| Compound | Space group | System | Method | Remark | Result | experiment |
|---|---|---|---|---|---|---|
| Li3Sb | Fm-3m | - | r²SCAN | - | calculated width of the largest electronic gap close to E_F 1.102 eV; calculated ε(lowest unoccupied) − ε(highest occupied) 1.102 eV | band gap 1.25 eV (β) |
| Cd2HgS2Te | P3m1 | (11-20) surface, 8.6 Å film | r²SCAN | - | IP 5.66 eV | - |
| Ge2 Ni2 Pd1 Pt1 Si2 | Pm | - | LDA | - | density of states within about 0.4 eV of the Fermi energy 0.269 states/eV per atom | - |
| Bi2 Ge1 Te4 | - | neutral Vac_Te center (next to 3 Bi and 3 Ge) in a sheet, supercell of 28 atoms at an in-plane biaxial strain of +3%, chemical potentials of the pure elements | PBE | - | formation enthalpy 1.63 eV | - |
| Mo1 Te4 W1 | - | P_Te center (site 2 of 4) in a sheet, x_P = 12.5% | PBE | doubtful | density of states within about 0.4 eV of the Fermi energy 0.326 states/eV per atom | - |
| Ge3 N8 Si3 | P-6 | neutral Vac_N center (next to 3 Si), supercell of 28 atoms | PBEsol | - | calculated width of the largest electronic gap close to E_F 2.068 eV; calculated ε(lowest unoccupied) − ε(highest occupied) 0.000 eV | - |
| C5 Si4 Sn1 | P3m1 | neutral F_i center, supercell of 30 atoms | WC | - | calculated width of the largest electronic gap close to E_F 1.238 eV; calculated ε(lowest unoccupied) − ε(highest occupied) 0.000 eV | - |
| Mo2 W5(110) slab | C2/m | 12.9 Å slab | vdW-DF-C09 | - | WF 4.24 eV | - |
| As1 Ga3 N1 P1(11-20) slab | P3m1 | 3.7 Å slab | SevenNet-l3i5 (machine-learned potential) | - | specific surface energy 0.24 J/m² | - |
| Si4 Ti1 V1(110) slab | F222 | 6.1 Å slab | PBE | - | WF 4.19 eV | - |
| ScNbGa2 | P4/mmm | - | rSCAN | - | density of states within about 0.2 eV of the Fermi energy 0.602 states/eV per atom; average Fermi velocity 3.063 10⁵ m/s | - |
| O3 Sb1 Ti1(11-20) slab | R3m | 5.6 Å slab | PBEsol | - | IP 3.73 eV | - |
| Fe1 O1 | P4_2/mmc | - | r²SCAN | not the ground state | density of states within about 0.4 eV of the Fermi energy 0.371 states/eV per atom; spin polarisation of the electronic states near the Fermi level -92.21 %; maximum site-projected spin moment 3.462 μ_B | Fe1 O1 (Fm-3m): ordered moment 4.03 μB (for Fe, for the composition Fe₀.₉₉O, at 8 K, by neutron diffraction, on a powder) |
| Ge2 S1 Se5 Sn6 Te2 | Pm | - | rev-vdW-DF2 | - | mean Ge–neighbor distance (3 nearest neighbors) 2.640 angstrom; mean Sn–neighbor distance (3 nearest neighbors) 2.847 angstrom | - |
| Al1 Ga7 N2 P6 | R3m | Zn_Ga center (site 2 of 7), x_Zn = 4.76% | r²SCAN | doubtful | total spin magnetic moment of the cell 0.133 μ_B; maximum site-projected spin moment 0.019 μ_B | - |
| Pt1 S1 Se1 | P-3m1 | - | revPBE | doubtful | density of states within about 0.2 eV of the Fermi energy 0.153 states/eV per atom | - |
| Al2 As2 In3 P3(11-20) slab | R3m | 6.1 Å slab | PBEsol | - | CBM depth below vacuum 4.79 eV | - |
| ScBiSb2Te6 | Cm | sheet, 1 layer | rVV10 | doubtful | CBM depth below vacuum 4.70 eV | - |
| Ag5 Eu1 | P6/mmm | - | r²SCAN | doubtful | density of states within about 0.4 eV of the Fermi energy 1.005 states/eV per atom; spin polarisation of the electronic states near the Fermi level 60.65 % | - |
| β-K2CO3 | C2/c | neutral C vacancy, 36-atom cell, from the pure elements | r2SCAN+D4 | doubtful: it includes the strain energy of another functional's geometry | formation enthalpy 7.09 eV | - |
| beta-Pt2Si | - | - | PET-OMAD-S (machine-learned potential) | - | atomic volume 14.3 Å³ per atom | Pt2Si (I4/mmm): volume 15.49 Å³/atom (diffraction) |
| S5 Te3 W4 | - | 2D slab | RPBE | - | density of states within about 0.4 eV of the Fermi energy 0.232 states/eV per atom | - |
| Ag1 Co1 Cu1(110) slab | I4mm | 7.4 Å slab | PW91 | - | density of states within about 0.2 eV of the Fermi energy 0.807 states/eV per atom; spin polarisation of the electronic states near the Fermi level -67.93 %; maximum site-projected spin moment 1.823 μ_B | - |
| Cu3Al | Pmmn | (100) surface, 4.2 Å film | LDA | - | WF 4.72 eV | - |
| ilmenite-type NaNbO3(10-11) slab | R-3 | 13.3 Å slab | PBE | - | IP 6.20 eV | - |
| Ti2InC | P63/mmc | (11-20) surface, 6.2 Å film | PBE | - | WF 3.43 eV | - |
| CoTe | P63/mmc | (10-10) surface, 10.0 Å film | PET-OMat-S (machine-learned potential) | - | specific surface energy 0.52 J/m² | - |
| Ni1 Si1 | - | slab model of the (001) surface, ≈14 Å thick, Ni → Pd substitution at the outermost Ni sites | LDA | - | WF 4.63 eV | - |
| cubic RbMgF3 | - | Sr_Rb center, x_Sr = 25% | PBEsol | doubtful | total spin magnetic moment of the cell 0.343 μ_B; maximum site-projected spin moment 0.009 μ_B | - |
| Hf1 S1 Se1 | P3m1 | 2D slab, 1L nanosheet | HSE06 | - | CBM depth below vacuum 4.77 eV | - |
| orthorhombic GeS | Pnma | 2D slab, 1L nanosheet | HSE06@PBE | - | calculated band gap E_g 2.29 eV | GeS (Pnma): band gap 1.6 eV (nanostructure, 60 layers, absorption edge) |
| S5 Se1 Sn4 Te2 | Cm | - | PBEsol | - | enthalpy of mixing ΔH_mix from the Cm end members Sn4S5Se3 and Sn4S5Te3 6.969 meV atom⁻¹ | - |